Computed values

We ran DFT-r2SCAN on B2Al3N4P (space group #119) and found that its theoretical smallest direct gap is 1.494 eV.
When ScInPbCl6 (space group #149) (+1% uniaxial strain along [0001]) is calculated with OFR2, the theoretical smallest direct gap is 2.975 eV.
When Ba3GeO5 (space group #215) is calculated with DD-RSH-CAM, the theoretical smallest direct gap is 5.186 eV.
When CdMgSe2 (space group P3m1) is calculated with HSE06@PBE, the theoretical smallest direct gap is 2.089 eV.
We ran GW (G0W0@HSE06) on C2F6Se (space group P21/m) and found that its theoretical smallest direct gap is 6.688 eV.
We ran HSEsol on MgMnO2 (space group #11) (+1.5% shear strain between [100] and [010]) and found that its theoretical smallest direct gap is 3.729 eV and its largest spin moment on one atom is 4.521 μB.
When Ca3YNP2 (space group Immm) (-0.75% uniaxial strain along [001]) is calculated with mBJ, the theoretical smallest direct gap is 1.500 eV.
We ran HLE16 on Cd5Hg2Te7 (space group R3m) and found that its theoretical smallest direct gap is 0.751 eV.
We ran r2SCAN+rVV10 on SO2Cl2 (space group #43) (at 2 GPa) and found that its theoretical smallest direct gap is 4.694 eV.
We ran HSE06+D3(BJ) on SO2 (space group #225) and found that its theoretical smallest direct gap is 1.637 eV.
When Pb3Zn3SeTe5 (space group #156) is calculated with PBE0@PBE, the theoretical smallest direct gap is 1.757 eV.
When Ag5F4I (space group #87) (+0.75% biaxial strain in the (001) plane) is calculated with DFT-PBEsol (remark: doubtful: the gap is so narrow that the bands may be crossed or inverted), the theoretical smallest direct gap is 0.604 eV.
We ran r2SCANh on Pb2Cd6Se7S (space group #8) and found that its theoretical smallest direct gap is 1.510 eV.
We ran DFT-PBEsol on Ba2Cu2HfS5 (space group #12) (remark: doubtful: the gap is so narrow that the bands may be crossed or inverted) and found that its theoretical smallest direct gap is 0.360 eV.
We ran PBEsol+D3 on Ba2ZnAsSb (space group #36) and found that its theoretical smallest direct gap is 0.576 eV.
When Sc2TaNbO8 (space group #30) (at 8 GPa) is calculated with DFT-HSE06, the theoretical smallest direct gap is 4.715 eV.
We ran DFT-r2SCAN on La4NiO8 (space group Cmmm) (+1% uniaxial strain along [001]) and found that its theoretical smallest direct gap is 0.950 eV.
When Cu2GeSSe2 (space group #36) (+1.12% shear strain between [100] and [010]) is calculated with DFT-HSE06, the theoretical smallest direct gap is 1.150 eV, the energy relative to the unstrained cell is 0.246 meV/atom and the shear stress is 0.328 GPa.
When NaTlIn2ICl3 (space group #6) is calculated with HSE12, the theoretical smallest direct gap is 3.014 eV.
When HfNF (space group #166) is calculated with sX-LDA, the theoretical smallest direct gap is 3.105 eV.
We ran r2SCAN+rVV10 on GeSb6S10 (space group #166) (at 1.5 GPa) and found that its theoretical smallest direct gap is 0.400 eV.
We ran M05 on Be2AlGaSi2N6 (space group P1) and found that its theoretical smallest direct gap is 7.325 eV.
When Li2Au2SeS (space group #12) (-0.5% biaxial strain in the (010) plane) is calculated with DFT-r2SCAN, the theoretical smallest direct gap is 1.729 eV.
When GaS (space group #166) (at 1 GPa) is calculated with rev-vdW-DF2, the theoretical smallest direct gap is 1.392 eV. As measured, GaS (3-layer polytype, R-3m) has a band gap of 2.55 eV (film, room-temperature photoluminescence).